First-principles data

Q: What does DFT-r2SCAN give for cubic ordered Mg<sub>0.5</sub>Zn<sub>0.5</sub>Mn in F-43m?
A: The formation energy from the elements is -0.04 eV per atom.

Q: What does DFT-r2SCAN give for orthorhombic RbMn<sub>2</sub>P<sub>2</sub>H in Cmcm?
A: The formation energy from the elements is -0.59 eV per atom.

Task: estimate the r2SCAN+D4 result for AgBiTe2 in R-3m.
Answer: formation energy from the elements -0.19 eV per atom

Q: What does DFT-r2SCAN give for hexagonal Na<sub>2</sub>Ag<sub>4</sub>Se<sub>2</sub>S in P-6m2?
A: The formation energy from the elements is -0.52 eV per atom.

Q: What does DFT-r2SCAN give for cubic PdIn in Pm-3m?
A: The formation energy from the elements is -0.57 eV per atom.
When PdIn (Pm-3m) is measured, the formation enthalpy is -122.8 kJ/mol (powder, 320 K, liquid-tin solution calorimetry).

Q: What does r2SCAN+rVV10 give for orthorhombic RbY<sub>2</sub>SbS<sub>5</sub> in Fmmm?
A: The formation energy from the elements is -1.69 eV per atom.

Q: What does DFT-r2SCAN give for monoclinic LiGaH<sub>4</sub> in Cc (spin-unpolarized)?
A: The formation energy from the elements is -0.14 eV per atom.

Q: What does DFT-PBEsol give for trigonal BiPt<sub>3</sub>Se<sub>5</sub> in P31c?
A: The formation energy from the elements is -0.37 eV per atom.

Task: estimate the DFT-PBE result for hexagonal Er<sub>3</sub>Nb<sub>2</sub>B<sub>10</sub> in P6/mmm.
Answer: formation energy from the elements -0.75 eV per atom

Task: estimate the DFT-PBE result for cubic MnZn<sub>2</sub> in Fd-3m.
Answer: formation energy from the elements 0.09 eV per atom

Task: estimate the DFT-r2SCAN result for monoclinic HfIrSe<sub>4</sub> in P2/m.
Answer: formation energy from the elements -0.88 eV per atom

Task: estimate the r2SCAN+U result for cubic WF<sub>3</sub> in Im-3.
Answer: formation energy from the elements -2.48 eV per atom